Calculated properties

DFT (LDA) gives Y2Co5As2 (space group P4/mmm, #123) a single-crystal elastic constant C13 of 120.2 GPa, a single-crystal elastic constant C33 of 216.9 GPa, a single-crystal elastic constant C44 of 78.82 GPa, a maximum site-projected spin moment of 0.389 Bohr magnetons, a magnetocrystalline anisotropy energy (positive for an easy axis) of -0.026 meV per atom and a Ku of -0.291 MJ/m³. PBE0@PBE gives MgHgCdTe3 (space group P3m1, #156) a computed VBM–CBM gap of 1.65 eV. DFT-HSE06 predicts that LiGa2PSe2 (space group I-4m2, #119) has a computed Eg^dir of 2.355 eV and a median energy of optical transitions of 6.067 eV. DFT-PBEsol predicts that CoPdGeSi3 (space group R3m, #160) has a K0 of 151 GPa. SevenNet-0 (machine-learned potential) predicts that BaAl2HfO6 (space group P4/mmm, #123) has a K0 of 205 GPa. MACE-MPA-0 (machine-learned potential) predicts that Mo5Cr (space group C2/m, #12) (under uniaxial strain of -0.5% in the [010] direction) has a volume of 15.1 Å³/atom. PBEsol+D3 gives Li5AgO4 (space group C2/m) a ΔEf of -1.53 eV atom⁻¹. DFT-PBEsol gives NdGaO3 (space group Pm-3m, #221) a density of states N(E) averaged over approximately EF ± 0.2 eV of 1.606 states/eV per atom, a spin polarization P close to the Fermi level of 100 % and a maximum site-projected spin moment of 2.875 Bohr magnetons. When NdGaO3 (Pnma) is measured, the ordered moment is 1.1 μB (for Nd, powder neutron diffraction). DFT-PBEsol predicts that FeCo2Ni (space group P2/m, #10) has a mean distance d_avg of the 12 nearest atoms from the Co site of 2.464 Å. DFT-r2SCAN gives Sc5Co4Pb (space group P4/mmm, #123) a net magnetization of 0.14 μ_B/atom. DFT-PBEsol predicts that RbLi3S2 (space group C2/m) has a volume of 20.3 Å³/atom. DFT-PBEsol predicts that CuAg3V4O12 (space group Immm, #71) (biaxially strained by +3% in the (001) plane) has a maximum first-shell Cu–neighbour separation r_max of 2.039 Å and a relative change in the (001) interplanar spacing of -2.403 %. PET-OMat-S (machine-learned potential) predicts that CaNiAl4Ge2 (space group R-3m, #166) has a lowest zone-center optical phonon frequency (negative if imaginary) of 83.82 cm⁻¹. WC predicts that ZnSnO3 (space group Amm2, #38) has a volume of 16.6 Å³/atom. DFT-PBEsol gives NaRuO3 (space group R-3c, #167) (remark: not the ground state; doubtful) a maximum site-projected spin moment of 0.476 Bohr magnetons. N12 predicts that In3AlGa2P3Sb3 (space group P31c, #159) has a ΔEf of -0.14 eV atom⁻¹. DFT-PBEsol predicts that ordered ZrSi1.5Ge0.5 (space group Amm2, #38) has a ΔEf of -0.73 eV atom⁻¹. DFT-r2SCAN gives TaCo (space group Pmma, #51) a volume of 13.9 Å³/atom. SevenNet-l3i5 (machine-learned potential) gives Na2AlBO4 (space group I-4, #82) a ΔEf of -2.38 eV atom⁻¹. DFT-HSE06 gives MoRu8 (space group I4/mmm, #139) a density of states N(E) averaged over approximately EF ± 0.2 eV of 0.845 states/eV per atom. DFT-HSE06 gives InAs2Al2P5 (space group C2221, #20) a computed Eg^dir of 0.799 eV. DFT-HSE06 gives Mg2InSbO6 (space group R3, #146) (+2% axial strain along [0001] at fixed cross-section) an average nearest-neighbor distance of 2.021 Å, a min. In–1NN distance of 2.113 Å and a maximum first-shell In–neighbour separation r_max of 2.278 Å. MACE-MPA-0 (machine-learned potential) predicts that PtCu5Al4 (space group P3m1) has a volume of 13.9 Å³/atom. DFT-r2SCAN gives orthorhombic CaZrO3 (space group Pnma) a K0 of 164 GPa. As measured, it has a bulk modulus of 154 GPa.